Simulation summary

orthorhombic Hg2Mg2STe3 [Pmm2] by PBEsol → volume 31 Å³ per atom
rhombohedral BIn3NSb3 [R3m] by r2SCAN+SOC → energy of formation 0.3 eV per atom
hexagonal Be3Ca [P63/mmc] by r2SCAN → volume 16 Å³ per atom
CaZn3Al4 [P4/mmm] by HSEsol → calculated band gap 0.0 eV
monoclinic Al3InP2Sb2 [Cm] by r2SCAN → volume 26 Å³ per atom
tetragonal BiCu2LiS4 [I-42m], -1.5% (001) biaxial strain by r2SCAN → lowest optical phonon at the zone centre (negative if imaginary) 70.53 cm⁻¹
CsRb2TlCl4 [P2/m] by PBEsol → volume 36 Å³ per atom
orthorhombic bismuth phosphate [Cmcm] by PBEsol → volume 13 Å³ per atom [experimental value: BiPO4 (P21/m): volume = 13.44 Å³/atom (diffraction)]
CuAl2-type Ta2Ni [I4/mcm] by PBEsol → bulk modulus 234 GPa
YFI2 [P63/mmc], +1.5% biaxial strain in the (11-20) plane by vdW-DF → calculated band gap 2.7 eV
tetragonal CuNi2Sn [I4/mmm], (001) biaxial strain, ε_∥ = +2%, ε_⊥ = 0 by LDA+SOC → density of states within about 0.2 eV of the Fermi level 0.607 states/eV per atom, mean Fermi velocity 5.005 10⁵ m/s
Mn2Fe2Ni [I4mm] by MEAM (force field) → shear modulus (Hill average) 47.64 GPa, Young's modulus (Hill average) 129.8 GPa, elastic constant C11 252.2 GPa, elastic constant C12 84.85 GPa, elastic constant C13 134.8 GPa, elastic constant C33 200.6 GPa
cubic In4YZr [F-43m] by PET-MAD-S 1.6 (machine-learned potential) (remark: without LO-TO splitting) → top optical phonon 240 cm⁻¹
rhombohedral F6OsRb [R-3m] by PBEsol → mean electron mass 5.27 electron masses
Ga2At3 [I41/amd], +1.5% biaxial strain in the (110) plane, other dimensions held by r2SCAN (remark: without LO-TO splitting) → top optical phonon 101 cm⁻¹
LaEuPo2 [P4/mmm] by HSEsol (remark: without LO-TO splitting) → top optical phonon 129 cm⁻¹
tetragonal phosphonium bromide [P4/nmm], under +4.5% shear between [100] and [001] by LDA → energy relative to the unstrained cell 1.627 meV/atom, shear stress 1.020 GPa
LaAuIn2Si [Imm2] by LDA (remark: doubtful: it includes the strain energy of another functional's geometry) → energy of formation -0.4 eV per atom
orthorhombic Au4Ba2GaIn2Zn [C222] by r2SCAN+SOC → density of states within about 0.2 eV of the Fermi level 0.525 states/eV per atom
monoclinic strontium stannate [C2/m] by r2SCAN+rVV10 → volume 15 Å³ per atom [experimental value: SrSnO3 (Pnma): volume = 13.07 Å³/atom (diffraction)]
rhombohedral Co2Cu3NiSn6 [R-3], at 16 GPa by HSE06 → volume 16 Å³ per atom
orthorhombic GeLi2Se3 [Imm2] by PBEsol → volume 23 Å³ per atom
cubic AlMn2V [Fm-3m] by r2SCAN (remark: doubtful) → density of states within about 0.2 eV of the Fermi level 0.404 states/eV per atom, mean Fermi velocity 4.438 10⁵ m/s, spin polarisation near the Fermi level 16.59 %, largest spin moment on one atom 3.346 μB [experimental value: ordered moment = 1.5 μB (for Mn, give or take 0.3, by neutron diffraction)]
AcCuTeO6 [P312] by mBEEF → net moment 0.2 μB per atom
monoclinic Cu2Ge3O8 [C2/m] by LDA+U+SOC (remark: not the ground state) → largest spin moment on one atom 0.683 μB, largest orbital moment on one atom, in size 0.072 μB
orthorhombic Si3Sn [Pmmn], -2.25% (010) biaxial strain by GFN1-xTB (tight binding) → energy relative to the unstrained cell 10.43 meV/atom, mean in-plane stress, positive in tension -2.998 GPa
Fe6AlGe [P4/mmm] by HSE06 (remark: without LO-TO splitting) → top optical phonon 348 cm⁻¹
Sc2Zr2Ag [I4/mmm] by PBEsol (remark: without LO-TO splitting) → top optical phonon 186 cm⁻¹
trigonal Hf6N2O [P-31m], at 7.5 GPa by HISS → calculated band gap 0.0 eV
tetragonal CoNb [P4/mmm] by BEEF-vdW → volume 14 Å³ per atom
CuHg2AlSe4 [I-42m] by HSE06 → calculated band gap 0.9 eV
TiWS2Te2 [P3m1] by LDA → density of states within about 0.2 eV of the Fermi level 0.401 states/eV per atom